Simulation summary

[r2SCAN+U] BaMnF4 in I41/amd, tetragonal: volume = 20.0 Å³/atom [expt.: BaMnF4 (Cmc21): volume 16.13 Å³/atom (296 K, diffraction)]